Experimentally, NiTa2O6 (P42/mnm) has a = 4.71, c = 9.12 Å (tetragonal, FeTa2O6 type).
Q: What does revPBE give for NiTa2O6 (space group P42/mnm)?
A: The a is 4.816 Å and the unit-cell edge length c is 9.150 Å.

Task: estimate the r²SCAN+D4 result for MoSi2-type Hf2Cu (space group I4/mmm).
Answer: enthalpy of formation -0.13 eV atom⁻¹

Measurements on BiAgCs2Br6 (Fm-3m) find a highest zone-centre phonon of 175 cm⁻¹ (single crystal, Raman spectroscopy at 532 nm).
Q: What does LDA give for BiAgCs2Br6 (space group Fm-3m) (remark: without LO-TO splitting)?
A: The ω_max(Γ) is 188 cm⁻¹.

Experiment gives CuSbS2 (Pnma) a = 6.021, b = 3.802, c = 14.501 Å (orthorhombic chalcostibite, powder XRD, on the paper's own axes).
Q: What does HSE06 give for chalcostibite CuSbS2 (space group Pnma)?
A: The a is 6.067 Å, the unit-cell edge length b is 3.806 Å and the unit-cell edge length c is 14.584 Å.

Q: What does PBE give for pyrochlore AgSbO3?
A: The enthalpy of formation is -0.94 eV atom⁻¹.

Measurements on Zr3N4 (I-43d) find a band gap of 1.6 eV (cubic Th3P4 type, direct; spectroscopy combined with theory, soft X-ray spectroscopy).
Task: estimate the G₀W₀@r²SCAN, plus r²SCAN's shift by spin-orbit coupling result for c-Zr3N4 (space group I-43d) (on the r2SCAN structure).
Answer: theoretical Eg 1.45 eV

In experiments on InTi2C (P63/mmc), a = 3.13, c = 14.06 Å (MAX phase).
Q: What does HSEsol give for InTi2C MAX phase?
A: The a is 3.092 Å and the unit-cell edge length c is 14.002 Å.

In the lab, Ta2K3AsS11 (Cc) shows an optical gap of 2.21 eV (powder, electronic absorption spectroscopy).
Task: estimate the mBJ result for Ta2K3AsS11 (space group Cc) (at the r2SCAN geometry).
Answer: theoretical Eg 2.54 eV

In the lab, YAl3(BO3)4 (R32) shows a C33 of 270.9 GPa (295 K, ultrasonic pulse-echo) and a C44 of 74.9 GPa (295 K, ultrasonic pulse-echo).
Q: What does vdW-DF3-opt2 give for YAB (YAl3(BO3)4) (space group R32)?
A: The single-crystal elastic constant C33 is 260 GPa, the single-crystal elastic constant C44 is 69.6 GPa and the single-crystal elastic constant C66 is 92.7 GPa.

In experiments on CdIn2S4 (Fd-3m), the smallest direct gap is 2.5 eV (300 K, reflectivity).
Q: What does SCAN give for CdIn2S4 (space group Fd-3m)?
A: The theoretical direct band gap is 1.86 eV.

As measured, MnFe2Si (Fm-3m) has an ordered moment of 2.3 μB (L2_1 full Heusler, for Mn, neutron diffraction).
Q: What does r²SCAN+D4 give for Heusler MnFe2Si?
A: The spin magnetic moment of Fe is 0.87 Bohr magnetons and the spin magnetic moment of Mn is 2.74 Bohr magnetons.

Task: estimate the r2SCAN result for defect chalcopyrite ZnGa2S4 (space group I-4).
Answer: E_coh 3.58 eV atom⁻¹